{"compound": "hexagonal La₂O₂S", "system": "(11-20) in-plane biaxial strain of -1.2%", "measured": "unstrained La2O2S (P-3m1): volume = 19.70 Å³/atom (diffraction)", "method": "DFT-LDA", "volume per atom [Å³/atom]": 19}
{"compound": "RbLuAsI", "space_group": "R3m", "system": "at 4 GPa", "method": "DFT (r2SCAN)", "volume per atom [Å³/atom]": 31}
{"compound": "TaTi3Si3Ge", "space_group": "Pmm2", "system": "-1.2% biaxial strain in the (001) plane", "method": "DFT (PBEsol)", "volume per atom [Å³/atom]": 15}
{"compound": "ordered Sc₀.₅In₀.₅N", "space_group": "R-3m", "system": "under an applied pressure of 12 GPa", "method": "MACE-MPA-0+D3(BJ) (machine-learned potential)", "volume per atom [Å³/atom]": 11}
{"compound": "ordered CsI₀.₇₅Br₀.₂₅", "space_group": "Im-3m", "system": "under an applied pressure of 3 GPa", "method": "PET-OMat-S+D3(BJ) (machine-learned potential)", "volume per atom [Å³/atom]": 39}
{"compound": "AgAsSe2", "space_group": "R-3m", "measured": "volume = 22.54 Å³/atom (diffraction)", "method": "DFT-LDA", "volume per atom [Å³/atom]": 20}
{"compound": "Nb₄N₅", "space_group": "I4/m", "system": "(100) in-plane biaxial strain of -3%", "measured": "unstrained Nb4N5 (I4/m): volume = 11.28 Å³/atom (diffraction)", "method": "DFT (PBE)", "volume per atom [Å³/atom]": 11}
{"compound": "BaCaTi2O6", "space_group": "I-42m", "method": "DFT (r2SCAN)", "volume per atom [Å³/atom]": 12}
{"compound": "Hf₃Ge₂", "space_group": "P4/mbm", "method": "DFT (r2SCAN)", "volume per atom [Å³/atom]": 19}
{"compound": "KLiTe", "space_group": "P4/nmm", "measured": "volume = 30.12 Å³/atom (diffraction)", "method": "DFT (PBEsol)", "volume per atom [Å³/atom]": 29}
{"compound": "rock-salt RbI", "space_group": "Fm-3m", "measured": "volume = 49.47 Å³/atom (diffraction)", "method": "DFT (r2SCAN)", "volume per atom [Å³/atom]": 51}
{"compound": "Cu3Sn", "space_group": "Pmmn", "measured": "volume = 14.05 Å³/atom (diffraction)", "method": "SevenNet-l3i5 (machine-learned potential)", "volume per atom [Å³/atom]": 14}
{"compound": "ordered Sn₀.₅Si₀.₅O₂", "space_group": "P6₃", "method": "PBE+D3(BJ)", "volume per atom [Å³/atom]": 19}
{"compound": "β-Mo₂N", "measured": "volume = 11.76 Å³/atom (diffraction)", "method": "DFT (PBE)", "volume per atom [Å³/atom]": 12}
{"compound": "purple plague (AuAl₂)", "space_group": "Fm-3m", "system": "+1.6% strain applied along the [001] axis", "measured": "unstrained AuAl2 (Fm-3m): volume = 18.00 Å³/atom (diffraction)", "method": "PBE+D3(BJ)", "volume per atom [Å³/atom]": 18}
{"compound": "Sc₂ZrAs₂S₂", "space_group": "Pmmm", "system": "(010) in-plane biaxial strain of -3%", "method": "SevenNet-l3i5 (machine-learned potential)", "volume per atom [Å³/atom]": 21}
{"compound": "InSbTe₃", "space_group": "Cc", "method": "SevenNet-l3i5 (machine-learned potential)", "volume per atom [Å³/atom]": 39}
{"compound": "AlN", "system": "(0001) in-plane biaxial strain of -1.6%", "measured": "unstrained AlN (P63mc): volume = 10.43 Å³/atom (diffraction)", "method": "SevenNet-l3i5 (machine-learned potential)", "volume per atom [Å³/atom]": 10}
{"compound": "SiO2", "space_group": "P6322", "measured": "SiO2 (P3221): volume = 12.54 Å³/atom (diffraction)", "method": "r2SCAN+D3(BJ)", "volume per atom [Å³/atom]": 15}
{"compound": "K₂W₃O₉", "space_group": "P-3m1", "system": "-0.5% strain applied along the [11-20] axis", "method": "DFT (PBEsol)", "volume per atom [Å³/atom]": 13}
{"compound": "WVSn₂S₈", "space_group": "C2/m", "system": "+1.5% strain applied along the [010] axis", "method": "DFT (PBEsol)", "volume per atom [Å³/atom]": 22}
{"compound": "Cd3HgZn2Se6", "space_group": "P3m1", "system": "+1.5% biaxial strain in the (0001) plane", "method": "PET-MAD-S 1.6+D3(BJ) (machine-learned potential)", "volume per atom [Å³/atom]": 27}
{"compound": "PbZnSe₂", "space_group": "R3m", "method": "PET-MAD-S 1.6 (machine-learned potential)", "volume per atom [Å³/atom]": 30}
{"compound": "As", "space_group": "Im-3m", "system": "at 0.5 GPa", "measured": "As (R-3m) at ambient pressure: volume = 21.52 Å³/atom (299 K, diffraction)", "method": "SCAN", "volume per atom [Å³/atom]": 18}
{"compound": "Ga4PAs3", "space_group": "Pmm2", "method": "DFT (PBE)", "volume per atom [Å³/atom]": 23}
{"compound": "body-centered cubic Au", "measured": "Au (Fm-3m): volume = 16.96 Å³/atom (diffraction)", "method": "DFT (r2SCAN)", "volume per atom [Å³/atom]": 18}
{"compound": "In₂Ga₂Sb₃P", "space_group": "R3m", "system": "+1.5% strain applied along the [11-20] axis", "method": "PET-OMAD-S (machine-learned potential)", "volume per atom [Å³/atom]": 29}
{"compound": "Li₂HfO₃", "space_group": "C2/m", "system": "(001) in-plane biaxial strain of +3%", "method": "DFT (PBE)", "volume per atom [Å³/atom]": 12}
{"compound": "BiSi₃", "space_group": "Im-3m", "method": "DFT (r2SCAN)", "volume per atom [Å³/atom]": 21}
{"compound": "MgZn2O3", "space_group": "P3m1", "method": "PET-OMat-S (machine-learned potential)", "volume per atom [Å³/atom]": 12}
{"compound": "InGaNSb", "space_group": "Pmc2₁", "method": "DFT (PBEsol)", "volume per atom [Å³/atom]": 21}
{"compound": "Li₂MgZrO₄", "space_group": "I-4m2", "system": "+0.8% strain applied along the [001] axis", "method": "DFT (PBEsol)", "volume per atom [Å³/atom]": 10}